r²SCAN predicts that Na2MoO4 (space group Fd-3m) has an energy of cohesion of 4.97 eV per atom.
r2SCANh gives BaGd2ZnO5 (space group Pnma) a theoretical E_gap of 4.36 eV.
GGA-PBEsol gives C14 Fe2Sc (space group P6_3/mmc, No. 194) a lattice constant a of 4.822 Å and a lattice parameter c of 7.915 Å. Experiment gives it a = 4.954, c = 8.104 Å (powder, energy-dispersive XRD at zero pressure).
DFT-LDA gives KSb5S8 (space group Pc, No. 7) an atomic volume of 23.8 Å3/atom.
optB86b-vdW predicts that KBO2 (space group R-3c) has a ΔEf of -2.43 eV per atom. Experimentally, KBO2 (R-3c) has a formation enthalpy of -994.96 kJ/mol (298 K).
B3LYP predicts that Ir3Ge7-type molybdenum antimonide has a lattice constant a of 9.730 Å. Experiment gives it a = 9.591 Å (Ir3Ge7 type).
B3LYP predicts that InYBa2Se5 (space group Cmc2_1, No. 36) has a lattice constant a of 4.339 Å, a b-axis lattice constant of 19.446 Å and a lattice parameter c of 13.738 Å. Experimentally, it has a = 4.252, b = 18.74, c = 13.271 Å (153 K, diffraction, on the paper's own axes).
PBE+D3 gives antifluorite Be2B (space group Fm-3m) an elastic stiffness c33 of 277 GPa, an elastic stiffness c44 of 143 GPa and an elastic stiffness c66 of 143 GPa.
SCAN gives CdNa2Ge2S6 (space group Cc, No. 9) a theoretical direct band gap of 2.68 eV.
RPBE predicts that W18O49 (space group P2/m) has a ΔEf of -1.99 eV per atom. In experiments on W18O49 (P2/m), the formation enthalpy is -13800 kJ/mol (monoclinic).
HSE06+D3 predicts that rutile titanium dioxide has a G (polycrystalline average) of 127 GPa, a polycrystalline elastic modulus E of 327 GPa, a Poisson's ratio (polycrystalline average) of 0.287, an elastic stiffness c11 of 314 GPa, an elastic stiffness c12 of 220 GPa and an elastic stiffness c13 of 180 GPa. As measured, it has a shear modulus of 113.6 GPa (rutile, 298 K), a Young's modulus of 290 GPa (rutile), a Poisson's ratio of 0.27 (rutile, ceramic, fully dense), a C11 of 266 GPa (rutile, single crystal), a C12 of 176 GPa (rutile, single crystal, 293 K) and a C13 of 147 GPa (rutile, single crystal).
DFT-LDA gives AsSeI (space group P2_1/c, No. 14) a ΔEf of -0.17 eV per atom.